{"compound": "Al3MnNi4", "space_group": "Im-3m, cubic", "method": "PBE", "magnetic moment [μB/atom]": 0.50}
{"compound": "spinel FeCr2S4", "space_group": "Fd-3m", "system": "-1.5% biaxial strain in the (001) plane, other dimensions held", "method": "PBE", "remark": "not the ground state", "magnetic moment [μB/atom]": 1.35, "expt.": "unstrained FeCr2S4 (normal spinel, Fd-3m): saturation moment per atom 0.2686 μB (single crystal, 4.2 K, SQUID magnetometry)"}